| Crystal | Symmetry | Case | Functional | Result | measured |
|---|---|---|---|---|---|
| FeSi-type RuSi | P213 | - | r2SCAN | volume 13.0 Å^3/atom | - |
| monoclinic Ba3PtZrSe3S3 | Cc, No. 9 | - | r2SCAN | ρ_calc 5.48 g/cm3; energy above the convex hull of competing phases 67 meV per atom; E_coh 4.95 eV/atom | - |
| tetragonal LiMgTaO4 | P4122, No. 91 | - | r2SCAN | net magnetization 0.00 Bohr magnetons per atom | - |
| Sr3Ag5S6 | P31m | - | r2SCAN | heat of formation -1.07 eV/atom | - |
| (100) monoclinic Nb3Te2Br4 surface | C2/m, No. 12 | - | r²SCAN+D4 | E_surf 0.10 J/m2 | - |
| cubic Pd7Se6 | Pm-3m, No. 221 | - | r2SCAN | shear modulus μ 37 GPa; Young's modulus of elasticity 100 GPa | - |
| orthorhombic LaSnTaO6 | Pna21, No. 33 | - | r2SCAN | calculated VBM–CBM gap 4.11 eV | - |
| rhombohedral CaSn2Ru(SO4)6 | R3, No. 146 | pH: 7 | a Pourbaix diagram (r²SCAN, with tabulated energies of ions and oxides) | ΔG_pbx (pH 7, 1.23 V) 0.35 eV/atom; atomic fraction lost to dissolution or gas evolution at pH 7 and 1.23 V (excluding O and H) 70 %; PBR based on oxygen-containing solid products (pH 7, 1.23 V) 0.2 | - |
| monoclinic CuTe | C2/m, No. 12 | non-spin-polarized | r2SCAN | volume 24.3 Å^3/atom | CuTe (Pmmn): volume 21.37 Å³/atom (diffraction) |
| LiMnO4 | Cmcm | - | r²SCAN+rVV10 | ρ_calc 3.04 g/cm3; energy above the convex hull of competing phases 157 meV per atom; E_coh 4.28 eV/atom | - |
| orthorhombic K2Zn2ZrS5 | Cmcm, No. 63 | - | r2SCAN | bulk modulus B_0 35 GPa | - |
| rhombohedral ScRhZrRuTe2 | R3m, No. 160 | - | PBEsol | calculated VBM–CBM gap 0.65 eV | - |